DFT results

PdRhSc2 [No. 123]
functional: HSE06 hybrid DFT
computed VBM–CBM gap: 0.00 eV

Cl6PtSe2 [No. 2]
functional: HSE06+D3(BJ)
average volume per atom: 26.3 A^3/atom

wurtzite MgTe [No. 186], -0.75% biaxial strain in the (0001) plane
functional: PET-OMAD-S+D3(BJ) (machine-learned potential)
average volume per atom: 31.8 A^3/atom
experimental value: unstrained MgTe (P63mc): volume 33.00 Å³/atom (diffraction)

YC6 [R-3m], on the lattice of CaC6
functional: HSE06 hybrid DFT
computed VBM–CBM gap: 0.00 eV

CaGeF6 [Fm-3m]
functional: DFT-LDA
computed VBM–CBM gap: 6.12 eV

PtZn3 [Pmm2]
functional: r2SCAN meta-GGA
ρ(300 K): 9.4 μΩ-cm

half-Heusler LuNiSb
functional: PET-OMat-S (machine-learned potential)
formation energy per atom: -0.88 eV atom⁻¹

In2Al2AsSb3 [P3m1]
functional: vdW-DF3-opt1
average volume per atom: 30.3 A^3/atom